Computed values

CuAu-I-type MnPt; optB88-vdW; atomic volume 14.6 A^3/atom [measured: volume = 14.66 Å³/atom (diffraction)]
chalcopyrite CuInSe2 (space group I-42d); AM05; formation energy per atom -0.41 eV atom⁻¹ [measured: formation enthalpy = -200 kJ/mol]
ZrSiO4 (space group No. 141); PBEsol, at 300 K with vibrations, on the crystal relaxed again in that; atomic volume 11.0 A^3/atom [measured: volume = 10.91 Å³/atom (diffraction)]
Heusler Ni2NbGa; optB88-vdW; formation energy per atom -0.33 eV atom⁻¹
Zr5Pb3 (space group No. 193); r2SCAN+rVV10; unit-cell parameter a 8.596 Å; unit-cell parameter c 5.838 Å [measured: a = 8.53 Å (Mn5Si3 type)]
cubic perovskite CsPbCl3; r2SCAN-L; atomic volume 36.4 A^3/atom [measured: volume = 35.22 Å³/atom (diffraction)]
WOCl4 (space group I4); PBEsol; highest zone-center phonon frequency with LO-TO splitting 884 1/cm
cubic GaV4Se8; BEEF-vdW; spin magnetic moment of V 1.23 Bohr magnetons
SrGa2S4 (space group No. 70); r2SCANh; atomic volume 23.6 A^3/atom
Ir; BEEF-vdW; longitudinal elastic wave velocity 5.28 km s⁻¹; transverse sound velocity 3.12 km s⁻¹; Debye temperature T_D 419 K [measured: longitudinal speed of sound = 5285 m/s, or 5.285 km/s (polycrystal, 293 K), transverse speed of sound = 3.05 km/s (fcc), Debye temperature = 420 K (low-temperature value)]
LiH (space group Fm-3m); RPBE; shear modulus (isotropic average) 39.2 GPa; orientation-averaged Young's modulus 84.8 GPa; Poisson's ratio of a randomly oriented polycrystal 0.0828; elastic stiffness coefficient c11 74.1 GPa; elastic stiffness coefficient c12 13.7 GPa; elastic stiffness coefficient c13 13.7 GPa [measured: shear modulus = 35.6 GPa (polycrystal, 298 K, 7Li isotope, ultrasound), Young's modulus = 76 GPa (polycrystal, 298 K, 7Li isotope, ultrasound), Poisson's ratio = 0.089 (powder, ultrasonic pulse-echo), C11 = 63.6 GPa (single crystal, ultrasonic sound velocity), C12 = 15 GPa (single crystal, 298 K, natural Li isotopes, adiabatic)]
sillenite-type Bi12TiO20; BEEF-vdW; unit-cell parameter a 10.413 Å [measured: a = 10.176 Å (γ, bcc sillenite)]
BaGd2ZnO5 (space group No. 62); r2SCAN+D4; unit-cell parameter a 12.437 Å; lattice parameter b 5.755 Å; unit-cell parameter c 7.129 Å [measured: a = 12.497, b = 5.776, c = 7.16 Å (diffraction, on the paper's own axes)]
perovskite KTaO3; revTPSS; elastic stiffness coefficient c33 448 GPa; elastic stiffness coefficient c44 100 GPa; elastic stiffness coefficient c66 100 GPa [measured: C44 = 107.1 GPa]
beta-GaS (space group P63/mmc); r2SCAN+D4; unit-cell parameter a 3.580 Å; unit-cell parameter c 15.590 Å [measured: a = 3.585 Å (GaS type)]
B19 TiPt (space group Pmma); r2SCAN; formation energy per atom -1.00 eV atom⁻¹
rock-salt PbTe (space group Fm-3m); RPBE (remark: negative for an imaginary frequency, though too near zero to be told from a real one; without LO-TO splitting); highest optical phonon frequency at Γ -19 1/cm [measured: highest zone-centre phonon = 18 cm⁻¹ (rock salt, 5 K, optical spectroscopy)]
monoclinic CuO (space group C2/c); BLYP; atomic volume 11.6 A^3/atom [measured: volume = 9.85 Å³/atom (diffraction)]
Ba4Ru3O10 (space group No. 64); r2SCAN; elastic stiffness coefficient c33 160 GPa; elastic stiffness coefficient c44 51.4 GPa; elastic stiffness coefficient c66 44.3 GPa
Gd2O3 (space group No. 206); LDA; spin magnetic moment of Gd 6.76 Bohr magnetons
spessartine garnet Mn3Al2Si3O12; PBE; formation energy per atom -2.38 eV atom⁻¹ [measured: formation enthalpy = -2.951 eV/atom (polycrystal)]
orthorhombic GeS2 (space group Fdd2); vdW-DF-cx; atomic volume 25.3 A^3/atom [measured: volume = 24.82 Å³/atom (diffraction)]
La4Cu6MnS10 (space group P-1); AM05; net magnetization 0.24 μ_B/atom
K2SiO3 (space group No. 14); HSEsol; computed minimum direct band gap 5.60 eV